Simulation summary

| Compound | Space group | System | Functional | Remark | Calculated Eg^dir [eV] | measured |
|---|---|---|---|---|---|---|
| orthorhombic perchlorate of potash | - | - | PBE0 | - | 8.73 | band gap = 6.0 eV (approximate value) |
| rock-salt burnt lime | Fm3̄m, No. 225 | structure relaxed at the r²SCAN level | evGW0 | - | 7.28 | smallest direct gap = 6.88 eV (NaCl structure, 2 K, at X) |
| cubic trisilver phosphate | - | - | HSE06 hybrid DFT | - | 1.91 | - |
| zinc-blende gallium(III) antimonide | F4̄3m, No. 216 | geometry from r2SCAN plus rVV10 nonlocal correlation | CAM-B3LYP | - | 2.85 | band gap = 0.67 eV (zincblende, 300 K) |
| chalcopyrite silver selenogallate | I4̄2d, No. 122 | structure relaxed at the r²SCAN level | LC-ωPBE | - | 5.91 | band gap = 1.8 eV |
| silver tantalate (AgTaO₃) | R3c, No. 161 | - | MS2 | - | 2.08 | - |
| rock-salt PbSe | Fm-3m | on the r2SCAN+rVV10 structure | r2SCANh | - | 0.95 | smallest direct gap = 0.29 eV (rocksalt, 300 K, direct) |
| CaTe₂O₅ | P2₁/c, No. 14 | - | r2SCAN+rVV10 | - | 3.83 | - |
| alpha-iron tetraphosphide | P2₁/c, No. 14 | - | revPBE | - | 0.92 | band gap = 0.32 eV (monoclinic, 300 K, thermal gap, twice the resistivity activation energy, resistivity vs temperature) |
| tricesium arsenide (Cs₃As) | P6₃cm, No. 185 | - | r2SCAN+D4 | - | 0.37 | - |
| Rh2S3 | Pbcn | on the r2SCAN structure | HSE06 with spin-orbit coupling | - | 1.14 | band gap = 0.8 eV (300 K, thermal activation) |
| Sn₃ZnCs₂Se₈ | P2₁2₁2₁, No. 19 | - | PBE0 | it relaxed far from the starting structure | 3.03 | band gap = 2.12 eV (orthorhombic) |